Simulation summary

| compound | space group | case | functional | remark | result | measured |
|---|---|---|---|---|---|---|
| Na3BiO4 | No. 13 | neutral O vacancy defect (VO) (4-fold site), 32 atoms per supercell | DFT-LDA | - | computed widest gap near the Fermi level 0.947 eV; computed gap between filled and empty levels 0.546 eV | undoped Na3BiO4 (monoclinic, P2/c): band gap 2.61 eV (powder) |
| LiAlS2 | P3m1 | (11-20) surface, 9.4 Å film | PBEsol+D3 | - | ionization energy 5.84 eV | - |
| HfTi2C3 | P-3m1 | - | MACE-MPA-0 (machine-learned potential) | without LO-TO splitting | top optical phonon 644 cm-1 | - |
| ZrGa3 | - | (100) thin film, thickness ≈ 10 Å, Cd substituted for the outermost Ga | DFT (PBEsol) | - | work function 4.21 eV | - |
| ordered Hf0.5Zr0.5W0.5Mo1.5 | No. 160 | Ta-for-Mo substitution (TaMo), 1 out of 12 | DFT (PBEsol) | - | substitution energy 0.05 eV | - |
| TiTaSi2 | Immm | (100) surface, 5.4 Å film | DFT (PBEsol) | - | work function 4.37 eV | - |
| ordered InSb0.5As0.5 | No. 115 | - | MACE-MPA-0 (machine-learned potential) | - | highest zone-centre vibration of the computed cell 193.9 cm⁻¹; energy of mixing from InSb and InAs in the F-43m structure 15.61 meV/atom | - |
| ordered CdS0.5Se0.5 | No. 156 | - | HSE06@PBE | - | computed band gap 1.46 eV | - |
| CaSiGe(11-20) slab | No. 160 | 11.7 Å thick film | r2SCAN+D3(BJ) | - | work function 3.09 eV | - |
| Co2NiSi6 | No. 164 | - | DFT (PBE) | - | volume 13.0 Å³/atom | - |
| Ta2Br5Cl3 | Cm | - | PBE+D3(BJ) | - | mean distance from Ta to its 6 nearest neighbours 2.501 Å | - |
| CoFe2(010) slab | No. 65 | 11.8 Å thick film | DFT-LDA | doubtful | density of states within about 0.2 eV of the Fermi level 0.741 states/eV per atom; spin polarisation near the Fermi level -29.33 % | - |
| ordered Zr0.5Ti0.5N | No. 166 | - | DFT (PBEsol) | - | density of states within about 0.4 eV of the Fermi level 0.367 states/eV per atom | - |
| AgI(110) slab | No. 225 | 6.3 Å thick film | DFT-LDA | - | electron affinity 4.80 eV | - |
| Bi3SbTe6 | Pm | - | r2SCAN meta-GGA | doubtful: it includes the strain energy of another functional's geometry | energy of mixing from Bi2Te3 and Sb2Te3 in the R-3m structure 1.520 meV/atom | - |
| ordered ZrSe1.5S0.5 | - | 2D slab | HSE06@PBE | - | computed band gap 1.45 eV | - |